Computed values

With MACE-MPA-0 (machine-learned potential), we obtain for orthorhombic Rh3PtAl4 in Pmmm (under 1.5 GPa pressure) (remark: without LO-TO splitting) a highest Γ-point phonon frequency of 317 cm-1.
With HSE06 hybrid DFT, we obtain for orthorhombic SrCaRh4Sn4 in Cmmm (uniaxially strained by +3% along [001]) (remark: without LO-TO splitting) a highest Γ-point phonon frequency of 228 cm-1.
With MACE-MPA-0 (machine-learned potential), we obtain for triclinic AlInGa2S4Se2 in P1 (+2.4% [010] uniaxial strain, lateral dimensions fixed) (remark: without LO-TO splitting) a highest Γ-point phonon frequency of 395 cm-1.
Calculations on TaWPt6 in P-6m2 with DFT (PBEsol) (remark: without LO-TO splitting) yield a highest Γ-point phonon frequency of 195 cm-1.
With DFT (PBEsol), we obtain for B19 TiAu in Pmma (under biaxial strain of -3% in the (100) plane) (remark: without LO-TO splitting) a highest Γ-point phonon frequency of 263 cm-1.
With r²SCAN+D3(BJ), we obtain for monoclinic Sb2AsS2 in C2/m (under 3 GPa pressure) (remark: without LO-TO splitting) a highest Γ-point phonon frequency of 335 cm-1.
With HSE06 hybrid DFT, we obtain for orthorhombic SnTi2O in Cmmm (remark: without LO-TO splitting) a highest Γ-point phonon frequency of 523 cm-1.
In experiments on unstrained SiS2 (bulk chain structure of edge-sharing tetrahedra, Ibam), the highest zone-centre phonon is 630 cm⁻¹ (Raman). With PBEsol+D3(BJ), we obtain for CdI2-type silicon disulfide (uniaxially strained by +0.5% along [11-20]) (remark: without LO-TO splitting) a highest Γ-point phonon frequency of 583 cm-1.
With DFT (PBEsol), we obtain for cubic YRhSe in F-43m (remark: without LO-TO splitting) a highest Γ-point phonon frequency of 194 cm-1.
With PET-OMat-S (machine-learned potential), we obtain for trigonal Co2AlGe2 in P-3m1 (under biaxial strain of +1% in the (0001) plane) (remark: without LO-TO splitting) a highest Γ-point phonon frequency of 328 cm-1.
With PET-OMat-S (machine-learned potential), we obtain for n = 2 Ruddlesden–Popper Ba3Hf2S7 (remark: without LO-TO splitting) a highest Γ-point phonon frequency of 365 cm-1.
Calculations on tetragonal Mg2Zn3Se5 in I-4m2 with DFT (PBEsol) (remark: without LO-TO splitting) yield a highest Γ-point phonon frequency of 342 cm-1.